Calculated properties

According to DD-RSH-CAM, with the vacuum from r2SCAN, the (010) surface plane of Be2TeSe in Pna2_1 has a DD-RSH-CAM ionization potential of the most stable surface of 6.03 eV and an E_vac − E_CBM (DD-RSH-CAM) of 2.28 eV.

When SnI2 (C2/m) is measured, the ionisation energy is 5.64 eV (film, UPS). According to DD-RSH-CAM, with the vacuum from r2SCAN+rVV10, the (0001) surface plane of SnI2 in P-3m1 has a DD-RSH-CAM ionization potential of the most stable surface of 5.90 eV and an E_vac − E_CBM (DD-RSH-CAM) of 3.46 eV.